Crystal	Symmetry	System	Functional	Remark	Result	measured
chalcopyrite silver gallium selenide(1 1 0) slab	-	4.2 Å thick film	PBE	-	EA 3.73 eV	-
Li3Cl2I	I4/mmm	-	PBEsol+D3(BJ)	-	C<sub>44</sub> 13.39 GPa; Voigt-Reuss-Hill Poisson ratio ν<sub>VRH</sub> 0.258; longitudinal acoustic velocity (polycrystalline average) 4.178 km s⁻¹; aggregate shear-wave velocity V<sub>S</sub> 2.384 km s⁻¹; elastic Debye temperature θ<sub>D</sub> 296.3 K	-
MoSSe	P-6m2	-	PBE+D3(BJ)	-	calculated width of the largest electronic gap close to E<sub>F</sub> 0.648 eV; calculated highest occupied to lowest unoccupied eigenvalue gap 0.648 eV	MoSSe (P3m1): optical gap = 1.78 eV (film, 1 layer, 0 K, photoluminescence of the neutral exciton)
CdCl<sub>2</sub> (cadmium chloride)	R-3m	-	PBE+D3(BJ)	-	electron band mass 0.38 m_e	-
Ge<sub>3</sub>O<sub>16</sub>SiSn<sub>4</sub>	Pmm2	-	PBE	-	mass density 6.147 g/cm3; avg. NN distance r<sub>NN</sub> 1.904 Å; lattice parameter along the a axis 6.572 Å; unit-cell parameter b 6.586 Å; length of lattice vector c 6.097 Å; average nearest-neighbor distance around Ge (CN = 6) 1.949 Å	-
LiAl (lithium aluminide)	I4<sub>1</sub>/amd	Ga<sub>Li</sub> center, 1-in-16 doping, with -0.75% equibiaxial strain parallel to (001)	LDA	-	DOS near E<sub>F</sub> (about ±0.4 eV) 0.201 states/eV per atom	-
In<sub>3</sub>Y	-	(111) slab, around 10 angstroms thick, outermost indium swapped out for thallium	PBEsol	-	work function Φ 3.94 eV	-
GeSi3O8	Cmmm	Sb substituting for Si (site 2 of 2), 16.7% Sb	PBE	-	calculated width of the largest electronic gap close to E<sub>F</sub> 2.068 eV; calculated highest occupied to lowest unoccupied eigenvalue gap 0.000 eV	-
Se<sub>8</sub>Ti<sub>5</sub>Tl	C2/m	V<sub>Ti</sub> (q = 0) center (site 2 of 3), cell size N<sub>atoms</sub> = 28	PBE	-	DOS near E<sub>F</sub> (about ±0.4 eV) 0.604 states/eV per atom	-
BiSb<sub>5</sub>Se<sub>9</sub>	-	two-dimensional structure	PBEsol	-	heat of formation -0.26 eV atom⁻¹	-
CrS<sub>2</sub> (chromium disulfide)	I-42d	(1 1 0) slab, 7.2 Å thick film	PBE	doubtful: it includes the strain energy of another functional's geometry	surface energy σ -0.15 J/m^2	-
HfNi	-	(001) slab, around 10 angstroms thick, outermost hafnium swapped out for titanium	PBE+SOC	-	DOS near E<sub>F</sub> (about ±0.2 eV) 0.949 states/eV per atom	-